DFT results

When the point defect Ag_Cu in wurtzite-stannite copper zinc silicon selenide (1 in 8) is calculated with HSE06, the calculated largest eigenvalue gap in the neighborhood of the Fermi level is 1.657 eV and the calculated energy gap between occupied and unoccupied states is 1.657 eV. Measurements on Cu2ZnSiSe4 (Pmn21) find a band gap of 2.35 eV (roughly, a direct gap, at room temperature, by electrolyte electroreflectance, on a single crystal). When the neutral point defect V_N (site 1 of 3) in Hf3Zr3CN3 (space group Cm) (30-atom cell, from the pure elements) is calculated with r²SCAN+SOC (remark: doubtful: it includes the strain energy of another functional's geometry), the E_f is 3.87 eV. We ran PBEsol on the point defect Ba_Ca (12-fold site) in SrCa8Mg4 (space group I4/mmm) (12.5% Ba) and found that its mean density of states in a window of roughly ±0.4 eV centred on EF is 1.058 states/eV per atom. We ran r2SCAN on the point defect P_Te (site 3 of 4) in CdHg5S2Te4 (space group P3m1) (1 in 12) and found that its substitution energy is 1.05 eV. When Cs2AsF5 (space group I4mm) is calculated with HSE06, the calculated minimum vertical band gap is 6.195 eV. When the neutral point defect H_i in SnSTe (space group C2) (24-atom cell) is calculated with MS-PBEl, the mean density of states in a window of roughly ±0.4 eV centred on EF is 0.230 states/eV per atom. We ran r2SCAN on a (010)-oriented surface of Y2Cu2O5 (space group C2/m) (5.8 Å film) and found that its average nearest-neighbor distance ⟨dNN⟩ is 1.947 Å, its distance between the top and bottom atomic planes of the slab is 3.978 Å and its smallest interatomic separation is 1.812 Å. When a (110)-oriented surface of Ta2WMn (space group Fm-3m) (8.8 Å film) is calculated with r2SCAN (remark: doubtful), the work function Φ is 4.80 eV. We ran PET-MAD-S 1.6 (machine-learned potential) on Zr4SnC2Se (space group P-6m2) and found that its bulk modulus K is 126 GPa. We ran HSE12s on chalcopyrite cadmium germanium arsenide (space group I-42d) and found that its calculated largest eigenvalue gap in the neighborhood of the Fermi level is 0.547 eV and its calculated energy gap between occupied and unoccupied states is 0.547 eV. Experiment gives it a band gap of 0.57 eV. When the neutral point defect V_Ni (14-fold site) in Co5Ni2Ge4 (space group P3m1) (33-atom cell) is calculated with r2SCAN, the mean density of states in a window of roughly ±0.4 eV centred on EF is 0.599 states/eV per atom, the spin polarisation in the vicinity of the Fermi level is -31.29 %, the total magnetization of the cell is 19.22 μ_B and the maximum site-projected spin moment is 2.040 μ_B. When the neutral point defect V_N (site 7 of 8) in Sc4InGa3N8 (space group P3m1) (48-atom cell) is calculated with HSE06, the calculated energy gap between occupied and unoccupied states is 0.000 eV. We ran r2SCAN on the (100) surface of ScRhCuSi2 (space group I-4m2) (3.8 Å film) and found that its average nearest-neighbor distance ⟨dNN⟩ is 2.321 Å, its distance between the top and bottom atomic planes of the slab is 3.082 Å and its smallest interatomic separation is 2.255 Å. When CuAgZnBr4 (space group P222) is calculated with PBEsol, the mass density is 4.888 g/cc, the average nearest-neighbor distance ⟨dNN⟩ is 2.457 Å, the unit-cell parameter a is 5.477 Å, the b lattice parameter is 5.660 Å, the c is 6.098 Å and the average bond length from Cu to its 4 closest atoms is 2.434 Å. We ran r²SCAN+rVV10+SOC on the (10-10) surface of Rb2KRhCl6 (space group P-3m1) (12.1 Å film) and found that its calculated band gap is 2.12 eV. When a (001)-oriented surface of TaSn (space group P213) (5.4 Å film) is calculated with r²SCAN+SOC, the E_surf is 1.32 J m⁻². When the point defect Si_C (next to 2 W) in YWC2 (space group Pnma) (1 in 16) is calculated with r2SCAN, the mean density of states in a window of roughly ±0.4 eV centred on EF is 0.305 states/eV per atom. We ran PBEsol on the point defect Cd_In (site 1 of 3) in YSc2In3N6 (space group Pmm2) (1 in 6) and found that its substitution energy is 1.60 eV. We ran r²SCAN+rVV10 on a sheet of Pt3SSe2Te3 (space group Cm) (2 layers) and found that its cleavage energy is 0.59 J m⁻². We ran r2SCAN on a (001)-oriented surface of β-CsBiS2 (space group P21/c) (3.6 Å film) and found that its VBM depth below vacuum is 4.53 eV. When TiSn2S2Te2Se2 (space group C2/m) is calculated with r²SCAN-L (remark: doubtful: it includes the strain energy of another functional's geometry), the mixing energy relative to TiSn2S2Se4 and TiSn2S2Te4 in the C2/m structure is 4.971 meV per atom. When HgGa4As4S (space group R3m) is calculated with PBEsol, the V/N is 23.2 A^3/atom. We ran PET-OMat-S (machine-learned potential) on the neutral point defect V_Zn (site 3 of 3) in ScAu4Zn3 (space group P4/mmm) (32-atom cell, from the pure elements) and found that its E_f is 0.62 eV. We ran MACE-MPA-0 (machine-learned potential) on a (10-10)-oriented surface of Sr2CdO3 (space group P-3m1) (9.2 Å film) and found that its E_surf is 1.15 J m⁻². When a (010)-oriented surface of Sc2MnC2 (space group C2/m) (9.3 Å film) is calculated with r2SCAN, the calculated band gap is 0.00 eV. We ran r²SCAN+D3(BJ) on P substituting for Se (site 3 of 3) in Cd4Se3Te (space group R3m) (1 in 12) and found that its substitution energy is 2.20 eV. When a (100)-oriented surface of Ti2Co2Cu (space group P4/mbm) (6.7 Å film) is calculated with LDA (remark: doubtful: it includes the strain energy of another functional's geometry), the E_surf is 2.82 J m⁻². We ran r2SCAN on the point defect Cl_O (next to 3 Lu) in La2LuScO6 (space group P-6m2) (1 in 24) (remark: doubtful: two programs disagree under PBEsol) and found that its substitution energy is 3.48 eV. We ran r2SCAN on a neutral Ga-on-Al antisite in Ga3AlP3Sb (space group Amm2) (32-atom cell) and found that its average outward movement of the atoms coordinating the defect site is -0.006 Å and its maximum host-atom displacement is 0.016 Å. We ran SCAN+rVV10 on the (0001) surface of VMo6 (space group R-3m) (12.6 Å film) and found that its mean density of states in a window of roughly ±0.2 eV centred on EF is 0.802 states/eV per atom. We ran PBEsol on Cu substituting for Zn (3-fold site) in Sr2PdZn5 (space group P21/m) (1 in 20) and found that its mean density of states in a window of roughly ±0.4 eV centred on EF is 0.471 states/eV per atom. We ran PBEsol on Fe3PdPt3Ni2 (space group Cm) and found that its calculated band gap is 0.00 eV.